Simulation summary

| crystal | space group | system | functional | average volume per atom [Å³ per atom] | expt. |
|---|---|---|---|---|---|
| Ti3Ta3Al2C4 | P-3m1, trigonal | - | DFT-PBEsol | 12.7 | - |
| B2 PdAl | - | under biaxial strain of +1% in the (110) plane | DFT-PBEsol | 14.3 | - |
| CaCoNiSb2 | I-4m2, tetragonal | - | AM05 | 19.8 | - |
| TaVTe8 | P422, tetragonal | under biaxial strain of +3.6% in the (110) plane | SevenNet-l3i5 (machine-learned potential) | 32.5 | - |
| wurtzite aluminum antimonide | P6_3mc, hexagonal | - | DFT-PBEsol | 29.3 | AlSb (F-43m): volume 28.86 Å³/atom (diffraction) |
| rutile TiO2 | P42/mnm | -0.8% uniaxial strain along [001] | PBE+U | 10.9 | unstrained TiO2 (P42/mnm): volume 10.41 Å³/atom (diffraction) |
| Si5C4Ge | I-4 | +1% biaxial strain in the (001) plane | DFT-PBE | 12.4 | - |
| Ga3Al2AsSb4 | Imm2, orthorhombic | - | DFT-PBEsol | 27.6 | - |
| PbCo2ZrO6 | P4/mmm, tetragonal | - | SevenNet-0 (machine-learned potential) | 10.8 | - |
| HfZrGe2O8 | I-4, tetragonal | under biaxial strain of -0.8% in the (001) plane | DFT-PBE | 10.6 | - |
| BST50 | P4/mmm, tetragonal | - | DFT-PBE | 12.7 | - |
| cotunnite (lead(II) chloride) | Pnma, orthorhombic | under biaxial strain of +4.5% in the (001) plane | DFT-PBEsol | 26.8 | unstrained PbCl2 (Pnma): volume 25.91 Å³/atom (diffraction) |
| WMo3S3Te5 | Cm, monoclinic | - | r²SCAN+rVV10 | 22.9 | - |
| PdFeCoNi | Pmm2 | - | DFT-PBEsol | 11.8 | - |
| InAgO | Cmme, orthorhombic | at 9 GPa | DFT-PBEsol | 15.8 | - |
| Ti4Si3Ge | P2/m | at 10 GPa | MACE-MPA-0 (machine-learned potential) | 13.8 | - |
| MgZn2O3 | P3m1 | - | vdW-DF-cx | 12.1 | - |
| Ga3PAs2 | Cc, monoclinic | - | DFT-r2SCAN | 21.9 | - |
| Nb3Rh | Pm-3n, cubic | under biaxial strain of -1.6% in the (001) plane | PET-OMAD-S (machine-learned potential) | 16.3 | unstrained Nb3Rh (Pm-3n): volume 16.73 Å³/atom (diffraction) |
| CuAu-I ordered InGaAs2 | P-4m2, tetragonal | - | PET-MAD-S 1.6 (machine-learned potential) | 25.6 | - |
| Nb4TiN5 | I4/mmm, tetragonal | under biaxial strain of +1% in the (100) plane | DFT-r2SCAN | 10.6 | - |
| Ba2NbSnO6 | P4/mmm | -1.5% biaxial strain in the (001) plane | DFT-PBEsol | 14.0 | - |
| Mn2Co4GeSb | R-3m | -3% biaxial strain in the (0001) plane | PET-OMat-S (machine-learned potential) | 12.2 | - |
| Co3IrSiGe | Pm, monoclinic | - | DFT-PBE | 12.0 | - |